DFT results

crystal & symmetry & case & theory & remark & top optical phonon [cm⁻¹] & experiment \\
\hline
copper germanium telluride (Cu$_2$GeTe$_3$) & Imm2, no. 44 & - & PET-OMat-S (machine-learned potential) & without LO-TO splitting & 208 & - \\
CaZnSe$_2$ & R-3m, no. 166 & - & SevenNet-l3i5 (machine-learned potential) & without LO-TO splitting & 213 & - \\
Li2Cs2OIBr & I4mm & - & MACE-MPA-0 (machine-learned potential) & without LO-TO splitting & 384 & - \\
Ge$_2$ZrTiO$_8$ & Cmm2, no. 35 & - & GGA-PBEsol & without LO-TO splitting & 798 & - \\
B$_6$Sb$_5$P & P31m, no. 157 & shear strain of +1.5% between the [11-20] and [0001] directions & r²SCAN & without LO-TO splitting & 690 & - \\
Ni5PtB6 & Cm & - & GGA-PBEsol & without LO-TO splitting & 786 & - \\
SnHgSe$_2$ & R3m, no. 160 & - & rVV10 & without LO-TO splitting & 181 & - \\
Sc2RuCd2 & I4/mmm & - & HSE & without LO-TO splitting & 299 & - \\
ScRh2NiB & P4/mmm & +1.5% biaxial strain in the (110) plane & MACE-MPA-0 (machine-learned potential) & without LO-TO splitting & 525 & - \\
fergusonite LaNbO4 & C2/c & -1.6% uniaxial strain along [001] & GGA-PBEsol & without LO-TO splitting & 785 & LaNbO4 (C2/c): highest zone-centre phonon = 803 cm⁻¹ (at room temperature, by Raman spectroscopy, on a polycrystal) \\
V$_3$Zn$_6$Al$_2$Ga & C2/m, no. 12 & 2 GPa & PET-OMAD-S (machine-learned potential) & without LO-TO splitting & 353 & - \\
ScSeF & C2/m, no. 12 & under biaxial strain of +0.75% in the (001) plane & MACE-MPA-0+D3(BJ) (machine-learned potential) & without LO-TO splitting & 351 & - \\
Cr$_3$Mo$_2$WB$_6$ & C2, no. 5 & with the lattice vectors of Ta$_3$Mo$_2$WB$_6$ & MACE-MPA-0 (machine-learned potential) & without LO-TO splitting & 608 & - \\
Ca2MgO3 & P-3m1 & - & r²SCAN & without LO-TO splitting & 571 & - \\
Ga$_3$BN$_3$P & P3m1, no. 156 & - & r²SCAN & without LO-TO splitting & 898 & - \\
K2Li2ThS4 & C2/m & - & GGA-PBEsol & without LO-TO splitting & 408 & - \\